Calculated properties

HSE gives ZnSiAsP (space group I2_12_12_1, orthorhombic) a computed Eg^dir of 1.87 eV and a computed band gap with SOC of 1.77 eV.
HSE predicts that Ag2CdGeSe4 (space group I-4, tetragonal) has a computed Eg^dir of 1.17 eV, a computed band gap with SOC of 1.09 eV, a theoretical density of 5.56 g cm⁻³ and a signed distance to the hull of all other phases (positive above) of -13 meV per atom.
PBE0 gives Ag2CuCoO4 (space group P2/m) a computed Eg^dir of 2.36 eV, a theoretical density of 7.40 g cm⁻³ and a signed distance to the hull of all other phases (positive above) of 55 meV per atom.
HSE gives Y5Ru2O12 (space group C2/m, monoclinic) a computed Eg^dir of 2.25 eV.
Measurements on Sr2Ta2O7 (Cmcm) find a band gap of 4.55 eV (powder) and a band gap of 4.6 eV (powder). HSE gives Sr2Ta2O7 (space group Cmcm) a computed Eg^dir of 4.43 eV and a computed band gap with SOC of 4.40 eV.
Experiment gives LaLuO3 (Pnma) an optical gap of 5.6 eV (perovskite) and an optical gap of 5.6 eV (at an unstated temperature, on a single crystal). HSE gives lanthanum lutetium oxide (LaLuO3) (space group Pnma, orthorhombic) a computed Eg^dir of 6.33 eV and a computed band gap with SOC of 6.30 eV.
r²SCAN predicts that BaAg2GeS4 (space group I-42m, tetragonal) has a computed Eg^dir of 1.50 eV.
r²SCAN predicts that LiSb3O8 (space group P2_1/c, monoclinic) has a computed Eg^dir of 1.97 eV.
r2SCAN+U predicts that BaMnO3 (space group Pm-3m) has a computed Eg^dir of 0.62 eV.
HSE gives alpha-GeTe (space group R3m) a computed Eg^dir of 0.95 eV.
When SnSe (Pnma) is measured, the smallest direct gap is 1.3 eV (bulk). r2SCAN+rVV10 predicts that alpha-tin(II) selenide (space group Pnma, orthorhombic) has a computed Eg^dir of 1.13 eV.
HSE gives Sc6IrO12 (space group R-3) a computed Eg^dir of 2.30 eV and a computed band gap with SOC of 1.91 eV.
HSE predicts that Cs3BiSe3 (space group P213) has a computed Eg^dir of 2.84 eV and a computed band gap with SOC of 2.56 eV.
HSE gives monoclinic Sr2CdWO6 a computed Eg^dir of 4.76 eV.
HSE gives BaCa2O3 (space group P-3m1, trigonal) a computed Eg^dir of 4.07 eV.
r2SCAN+U predicts that Sc2VO5 (space group P1, triclinic) has a computed Eg^dir of 0.92 eV.
HSE gives Ag2ZnSnTeS3 (space group Cm, monoclinic) a computed Eg^dir of 0.90 eV and a computed band gap with SOC of 0.89 eV.
HSE predicts that ScSb15O24 (space group Pm) has a computed Eg^dir of 3.37 eV.
Experiment gives Ag2CdGeS4 (Pmn21) a density of 4.8334 g/cm³ (orthorhombic, Pmn2_1, X-ray density). Experiment gives Ag2CdGeS4 (orthorhombic) a band gap of 2.32 eV. Experiment gives Ag2CdGeS4 (Pna21) a band gap of 2.32 eV (UV/vis/NIR diffuse reflectance). HSE06+D3 predicts that wurtz-stannite Ag2CdGeS4 has a computed Eg^dir of 1.87 eV, a computed band gap with SOC of 1.86 eV, a theoretical density of 4.95 g cm⁻³ and a signed distance to the hull of all other phases (positive above) of -12 meV per atom.
HSE predicts that Bi3FeO6 (space group Cmc2_1, orthorhombic) has a computed Eg^dir of 3.44 eV.
HSE predicts that In2Al4O9 (space group P-3c1, trigonal) has a computed Eg^dir of 5.15 eV.
HSE gives Ruddlesden–Popper Cs3Pb2Br7 a computed Eg^dir of 2.59 eV.
HSE predicts that ordered Mg0.5Hg0.5F2 (space group P2_1/c, monoclinic) has a computed Eg^dir of 4.36 eV.
HSE predicts that La3AlSe6 (space group Cmc21) has a computed Eg^dir of 2.61 eV and a computed band gap with SOC of 2.59 eV.